DFT results

formula & space group & system & theory & volume [Å³ per atom] & observed \\
\hline
InAgBr2 & R3m & at 1 GPa & PET-OMat-S (machine-learned potential) & 36 & - \\
cobalt monoarsenide & Pnma, #62 & - & SevenNet-0 (machine-learned potential) & 13 & volume = 13.52 Å³/atom (diffraction) \\
Ga$_{3}$Ta & I4/mmm, #139 & at 3 GPa & PET-OMat-S (machine-learned potential) & 16 & Ga3Ta (I4/mmm) at ambient pressure: volume = 16.05 Å³/atom (diffraction) \\
AgMnO$_{2}$ & P6$_{3}$/mmc, #194 & - & PBE & 13 & - \\